{"formula": "CaPdIn2", "sg": "#63", "xc": "r2SCAN meta-GGA", "E_f [eV/atom]": -0.71}
{"formula": "B1 lanthanum monoantimonide", "xc": "r2SCAN+rVV10", "magnetization M [Bohr magnetons per atom]": 0.00}
{"formula": "Ca3Cu2FeN4", "sg": "#115", "xc": "DFT (PBEsol)", "magnetization M [Bohr magnetons per atom]": 0.00}
{"formula": "Ba2Pt2I", "sg": "#194", "xc": "r2SCAN+rVV10", "ρ_calc [g/cm³]": 7.95, "energy above the lowest-energy combination of other phases [meV per atom]": -10, "atomisation energy per atom [eV/atom]": 4.88, "DOS at E_F [per eV per atom]": 0.65}
{"formula": "PdAsS", "sg": "P213", "xc": "r2SCAN+rVV10", "average volume per atom [Å³ per atom]": 17.7, "lab value": "volume 17.56 Å³/atom (diffraction)"}
{"formula": "RuOsAu3Al3", "sg": "#99", "xc": "phonons alone in r2SCAN, at 300 K", "electron λ_mfp (300 K, r2SCAN) [nm]": 14.0}
{"formula": "IrO2", "sg": "P-3m1", "xc": "DFT (PBEsol)", "average volume per atom [Å³ per atom]": 12.8, "lab value": "IrO2 (P42/mnm): volume 10.68 Å³/atom (diffraction)"}
{"formula": "RbCl3", "sg": "#62", "xc": "r2SCAN+rVV10", "highest value of the Brillouin figure n⁷p²/(ρv) [10⁻⁹ m² s/kg]": 1466, "dn_avg/dP [10⁻³ per GPa]": 45.32, "maximum stress-optic coefficient [per TPa]": 126.35, "maximum acousto-optical figure of merit n⁶p²/(ρv³) for longitudinal sound waves [10⁻¹⁵ s³/kg]": 94.82}
{"formula": "LuAlF6", "sg": "#14", "xc": "r2SCAN meta-GGA", "average volume per atom [Å³ per atom]": 14.4}
{"formula": "MgAuAl", "sg": "F-43m", "xc": "r2SCAN, from the optical spectrum", "Drude plasma frequency [eV]": 7.79}
{"formula": "dolomite-type CaSn(BO3)2", "xc": "HSE06 hybrid DFT", "computed electronic band gap [eV]": 5.88}
{"formula": "columbium", "xc": "r2SCAN meta-GGA", "magnetization M [Bohr magnetons per atom]": 0.00}
{"formula": "MnFeO3", "sg": "#2", "xc": "r2SCAN+U", "ρ_calc [g/cm³]": 5.17, "energy above the lowest-energy combination of other phases [meV per atom]": 20, "lab value": "MnFeO3 (bixbyite, Ia-3): density 5.032 g/cm³ (X-ray)"}
{"formula": "1T-palladium diselenide", "case": "wavelength: 633, thickness: 10", "xc": "r2SCAN, from the optical spectrum", "Drude plasma frequency [eV]": 5.19}
{"formula": "MgBe2Si2", "sg": "#139", "xc": "r2SCAN meta-GGA", "average volume per atom [Å³ per atom]": 14.0}
{"formula": "LiMgGa", "sg": "#63", "xc": "r2SCAN, for the best-conducting or the mean polarisation", "energy ħω_pl of the lowest plasma resonance (highest-conductivity or mean polarisation) [eV]": 12.47}
{"formula": "LuZnSi", "sg": "P-6m2", "xc": "r2SCAN meta-GGA", "average volume per atom [Å³ per atom]": 18.4}
{"formula": "BaRe2P2", "sg": "#139", "case": "wavelength: 532, thickness: 10", "xc": "PBEsol, from the optical spectrum", "Drude plasma frequency [eV]": 4.45}
{"formula": "lithium alanate", "sg": "#88", "xc": "PBE0", "computed smallest direct gap [eV]": 5.77, "ρ_calc [g/cm³]": 1.19, "lab value": "LiAlH4 (monoclinic, P21/c): density 0.917 g/cm³"}
{"formula": "Sc2Cr3O12", "sg": "Pbcn", "xc": "r2SCAN meta-GGA", "static k value": 11.3}
{"formula": "CdSbBr2", "sg": "#164", "xc": "r2SCAN+D4", "E_f [eV/atom]": -0.77}
{"formula": "CaMgTi2N4", "sg": "R-3m", "xc": "r2SCAN meta-GGA", "computed electronic band gap [eV]": 0.44}
{"formula": "K2UZrO6", "sg": "Fm-3m", "xc": "r2SCAN meta-GGA", "electronic dielectric constant": 4.60, "lowest optical phonon frequency at Γ [cm⁻¹]": 79, "highest zone-centre vibrational frequency including the LO shift [cm⁻¹]": 838, "mean polar phonon frequency [cm⁻¹]": 220}
{"formula": "Bi2MgO3(TeO3)", "sg": "#146", "xc": "r2SCAN meta-GGA", "E_f [eV/atom]": -1.49}
{"formula": "Tl3In2Cl7", "sg": "P1", "xc": "optB86b-vdW", "ρ_calc [g/cm³]": 4.99}
{"formula": "SrRu2P2", "sg": "#139", "xc": "r2SCAN meta-GGA", "r2SCAN resistivity of a square wire of width 8 nm at room temperature [μΩ-cm]": 42.9}
{"formula": "NbSe2Cl2", "sg": "P-1", "xc": "r2SCAN+rVV10", "ρ_calc [g/cm³]": 4.49, "energy above the lowest-energy combination of other phases [meV per atom]": -9, "atomisation energy per atom [eV/atom]": 4.13}
{"formula": "ilmenite NaBiO3", "sg": "R-3", "xc": "r2SCAN meta-GGA", "Fröhlich α_e": 1.45, "electron Fröhlich polaron binding energy E_pol [meV]": 83.3, "mode-averaged longitudinal polar-optical phonon energy [meV]": 57, "electronic dielectric constant used for the polaron calculation": 4.02, "ε_static (polaron model input)": 9.6}
{"formula": "LuAlB4", "sg": "#65", "xc": "r2SCAN meta-GGA", "average volume per atom [Å³ per atom]": 9.8, "lab value": "volume 9.88 Å³/atom (298 K, diffraction)"}
{"formula": "scheelite-type sodium bismuth double tungstate", "sg": "#82", "xc": "r2SCAN+rVV10", "remark": "without LO-TO splitting", "top zone-centre optical mode [cm⁻¹]": 919, "lab value": "NaBiW2O8 (alloy, I41/a): highest zone-centre phonon 910 cm⁻¹ (Raman)"}
{"formula": "BaCaTi2N4", "sg": "#99", "xc": "r2SCAN meta-GGA", "average volume per atom [Å³ per atom]": 14.8}
{"formula": "La2TeI2", "sg": "R-3m", "xc": "r2SCAN+rVV10", "E_f [eV/atom]": -1.73}